Experimentally, Zn2MgSe3 (alloy, P63mc) has a thermal conductivity of 2.287 W/(m K) (295 K, photopyroelectric calorimetry). We ran Boltzmann equation in r2SCAN on Zn2MgSe3 in Cc and found that its max/min LTC anisotropy at 300 K (DFT-r2SCAN + BTE) is 1.15, its 300 K lattice thermal conductivity (LTC) in the lowest-κ direction from r2SCAN Boltzmann transport calculations is 10.69 W/(m K), its mean phonon Γ/ω at 300 K (r2SCAN BTE) is 0.85 % and its isotropic average of the lattice thermal conductivity at 300 K at the r2SCAN level is 11.4 W/(m K). When spinel Mn2CoO4 is calculated with Boltzmann equation in r2SCAN (remark: without scattering by electrons or spins), the max/min LTC anisotropy at 300 K (DFT-r2SCAN + BTE) is 1.62, the lattice thermal conductivity along the least conductive direction at 300 K (r2SCAN) is 10.6 W/(m K) and the direction-averaged lattice contribution to the thermal conductivity at 300 K from Boltzmann transport theory at the r2SCAN level is 15.06 W/(m K). When SnHgCu2Te3Se in Cm is calculated with Boltzmann equation in r2SCAN (remark: without scattering by electrons), the max/min LTC anisotropy at 300 K (DFT-r2SCAN + BTE) is 1.34, the 300 K lattice thermal conductivity (LTC) in the lowest-κ direction from r2SCAN Boltzmann transport calculations is 1.65 W/(m K) and the direction-averaged lattice contribution to the thermal conductivity at 300 K from Boltzmann transport theory at the r2SCAN level is 2.02 W/(m K). When Th4AuSe3 in I4/mmm is calculated with Boltzmann equation in r2SCAN+rVV10 (remark: without scattering by electrons; metallic, and in good metals electrons carry most of the heat; the lattice part leaves out scattering by electrons, so may be too high), the max/min LTC anisotropy at 300 K (DFT-r2SCAN + BTE) is 1.42, the 300 K lattice thermal conductivity (LTC) in the lowest-κ direction from r2SCAN Boltzmann transport calculations is 20.35 W/(m K) and the direction-averaged lattice contribution to the thermal conductivity at 300 K from Boltzmann transport theory at the r2SCAN level is 26.08 W/(m K). When CrSc3O6 in R-3 is calculated with Boltzmann equation in r2SCAN (remark: without scattering by spins), the max/min LTC anisotropy at 300 K (DFT-r2SCAN + BTE) is 1.13, the 300 K lattice thermal conductivity (LTC) in the lowest-κ direction from r2SCAN Boltzmann transport calculations is 17.34 W/(m K), the direction-averaged lattice contribution to the thermal conductivity at 300 K from Boltzmann transport theory at the r2SCAN level is 18.79 W/(m K) and the direction-averaged κ_L (r2SCAN, 300 K, 20 nm grains) is 6.11 W/(m K). We ran Boltzmann equation in r2SCAN+rVV10 on BeHg3Te4 in P-43m and found that its max/min LTC anisotropy at 300 K (DFT-r2SCAN + BTE) is 1.00, its 300 K lattice thermal conductivity (LTC) in the lowest-κ direction from r2SCAN Boltzmann transport calculations is 0.77 W/(m K), its mean relative phonon linewidth at 300 K (dispersion-corrected r2SCAN) is 6.8 % and its direction-averaged lattice contribution to the thermal conductivity at 300 K from Boltzmann transport theory at the r2SCAN level is 0.77 W/(m K). When Ag3Pd6Te in P21/m is calculated with Boltzmann equation in r2SCAN (remark: without scattering by electrons; metallic, and in good metals electrons carry most of the heat; the lattice part leaves out scattering by electrons, so may be too high), the max/min LTC anisotropy at 300 K (DFT-r2SCAN + BTE) is 1.40, the 300 K lattice thermal conductivity (LTC) in the lowest-κ direction from r2SCAN Boltzmann transport calculations is 1.15 W/(m K) and the direction-averaged lattice contribution to the thermal conductivity at 300 K from Boltzmann transport theory at the r2SCAN level is 1.41 W/(m K). When SnIn2Se in I-42d is calculated with Boltzmann equation in r2SCAN+rVV10 (remark: without scattering by electrons), the max/min LTC anisotropy at 300 K (DFT-r2SCAN + BTE) is 1.10, the 300 K lattice thermal conductivity (LTC) in the lowest-κ direction from r2SCAN Boltzmann transport calculations is 3.72 W/(m K), the direction-averaged lattice contribution to the thermal conductivity at 300 K from Boltzmann transport theory at the r2SCAN level is 3.95 W/(m K) and the average κ_lat (r2SCAN+vdW, 300 K, grain size 20 nm) is 1.2 W/(m K).